cubic PbZrO3 (Pm-3m) was studied in PBEsol, where its bulk modulus equals 170 GPa. Experimentally, PbZrO3 (Pbam) has a bulk modulus of 102 GPa. LiYCu4 (F-43m) was studied in MACE-MPA-0 (machine-learned potential), where its bulk modulus equals 73 GPa. B1 CrN was studied in PBEsol (remark: not the ground state), where its bulk modulus equals 211 GPa. When it is measured, the bulk modulus is 257 GPa (powder, 300 K, synchrotron X-ray diffraction in a large-volume press). Within PBEsol, half-Heusler LiZnAs is found to have a bulk modulus of 63 GPa. Within r2SCAN, fcc Ni is found to have a bulk modulus of 215 GPa. In experiments on it, the bulk modulus is 190 GPa (adiabatic). CdHgSTe (P3m1) was studied in Stillinger-Weber (force field), where its bulk modulus equals 51 GPa. Co2PtPd2Ni3 (Pmm2) was studied in EAM (force field), where its bulk modulus equals 183 GPa. Ga5P3As2 (R3m) was studied in PET-OMat-S (machine-learned potential), where its bulk modulus equals 68 GPa. Within PBE, ordered Mg0.5Zn0.5Zr2O5 (Amm2, no. 38) is found to have a bulk modulus of 144 GPa. Within PBEsol, rock-salt CdSe is found to have a bulk modulus of 72 GPa. When it is measured, the bulk modulus is 74 GPa (6-coordinate, high-pressure phase). Cs2MoTlF6 (Fm-3m) was studied in PBE, where its bulk modulus equals 31 GPa. HfPtS4 (P2/m, no. 10) was studied in SevenNet-0+D3(BJ) (machine-learned potential), where its bulk modulus equals 54 GPa. Sr2AgO6I (Fm-3m, no. 225) was studied in PBE, where its bulk modulus equals 92 GPa. ordered HgS0.5Se0.5 (R3m, no. 160) was studied in r2SCAN, where its bulk modulus equals 53 GPa. Within PBE, rock-salt InP (Fm-3m) is found to have a bulk modulus of 75 GPa. When it is measured, the bulk modulus is 130 GPa (6-coordinate, high-pressure phase). TiHf2CN2 (P-3m1, no. 164) was studied in PET-OMat-S (machine-learned potential), where its bulk modulus equals 245 GPa. Within PET-MAD-S 1.6 (machine-learned potential), Hf2NbCN2 (Imm2, no. 44) is found to have a bulk modulus of 221 GPa. Mg6N2PSb (P4/mmm, no. 123) was studied in PET-OMat-S (machine-learned potential), where its bulk modulus equals 83 GPa. ordered Al0.5In0.5GaO3 (Cm, no. 8) was studied in MACE-MPA-0 (machine-learned potential), where its bulk modulus equals 138 GPa. GaN (P63/mmc, no. 194) (at 10 gigapascals) was studied in PBEsol, where its bulk modulus equals 221 GPa. Experiment gives GaN (P63mc) at ambient pressure a bulk modulus of 202.4 GPa (experimental value quoted from Tsuchiya et al.). bcc Fe (Im-3m) was studied in LDA, where its bulk modulus equals 254 GPa. When it is measured, the bulk modulus is 168.3 GPa (300 K). VTa2Si6 (Fmmm, no. 69) was studied in SevenNet-l3i5 (machine-learned potential), where its bulk modulus equals 233 GPa. Within PBE, TaP (I41md) (on the lattice of TaAs) is found to have a bulk modulus of 126 GPa. Experimentally, unstrained TaP (I41md) has a bulk modulus of 225 GPa (synchrotron XRD in a diamond anvil cell). MgCuO3 (R-3, no. 148) was studied in SevenNet-0 (machine-learned potential), where its bulk modulus equals 136 GPa. Ag (Fm-3m, no. 225) was studied in PBE, where its bulk modulus equals 92 GPa. Measurements on it find a bulk modulus of 103.6 GPa. Within PBEsol, PtAu (P-6m2) is found to have a bulk modulus of 227 GPa. CdS (F-43m, no. 216) (same cell size and shape as CdSe) was studied in r2SCAN, where its bulk modulus equals 33 GPa. In the lab, unstrained CdS (hexagonal, P63mc) shows a bulk modulus of 59 GPa (polycrystal, 293 K). Within PBE+D3(BJ), Sb (Pm-3m) (started as Pm-3m) is found to have a bulk modulus of 64 GPa. Experiment gives Sb (trigonal, R-3m) a bulk modulus of 42 GPa. half-Heusler ScNiSb (F-43m, no. 216) was studied in r2SCAN, where its bulk modulus equals 113 GPa. Within MACE-MPA-0 (machine-learned potential), AuInO2 (R-3m) is found to have a bulk modulus of 108 GPa. Within SevenNet-0 (machine-learned potential), Nb2SeC (Imm2, no. 44) (remark: doubtful: it relaxed to a cell whose proportions differ from the given one's by over 8%) is found to have a bulk modulus of 171 GPa. Heusler CrFe2Al was studied in SevenNet-l3i5 (machine-learned potential), where its bulk modulus equals 198 GPa.